## strontium tantalum oxide (Sr2Ta2O7) (space group C2/m)
r2SCAN+D3(BJ) results
volume: 17.7 Å³ per atom
expt.: Sr2Ta2O7 (Cmc21): volume 13.84 Å³/atom (diffraction)

## tantalum niobium carbide (TaNbC2) (space group I41/amd), (001) surface, 8.9 Å thick film
GGA-PBEsol results
work function: 3.67 eV

## GaInO3 II, Cr_Ga defect, substitution level 1/6
r2SCAN+rVV10 results
net spin moment of the cell: 3 μB
largest spin moment on one atom: 2.514 μB

## cobalt thallium selenide (Co2TlSe2) (space group I4/mmm), (101) surface, 10.9 Å thick film
GGA-PBEsol results
work function: 4.51 eV

## Sn7Ge7Si2 (space group P3m1), neutral Vac_Ge defect (site 1 of 7), supercell of 48 atoms
r²SCAN results
mean outward shift of the defect site's first shell of neighbours: -0.481 Å
largest shift of a host atom: 1.973 Å

## K4Cu2SbBi (space group Amm2), Si_Sb defect, substitution level 1/4
r2SCAN+rVV10 results
net spin moment of the cell: 1 μB
largest spin moment on one atom: 0.121 μB

## Ta6C3N (space group R3), B substituting for C (site 3 of 3), 1 in 12
HSE06 results
density of states within about 0.4 eV of the Fermi level: 0.331 states/eV per atom

## Ca-Pd-Cd compound CaPdCd (space group Pnma), neutral Ca_Cd defect, 24-atom cell, chemical potentials of the pure elements
LDA results
remark: doubtful: it includes the strain energy of another functional's geometry
defect formation energy: -0.08 eV